Calculated properties

Crystal, Symmetry, Method, Mean atomic volume [Å³ per atom], experiment
TiCoGe, #194, BEEF-vdW, 14, -
SrNi2F6, #162, HSE06, 14, -
Ag2MnPbSe4, #121, r²SCAN, 28, -
osmium monoboride, #109, HSE06, 10, -
Cd2Zn3S4Se, #119, r²SCAN, 22, -
Ga3P2As, #31, PBEsol, 21, -
Mg2SeTe, #166, PBEsol, 23, -
ScPdIn5, P4/mmm, r²SCAN, 22, -
Nb2TaMo, #12, rVV10, 18, -
HgHfBr6, #148, PBEsol, 29, -
YZn2Al, #38, r2SCAN+SOC, 18, -
delafossite silver aluminum oxide, #166, OFR2, 11, AgAlO2 (P63/mmc): volume = 11.09 Å³/atom (diffraction)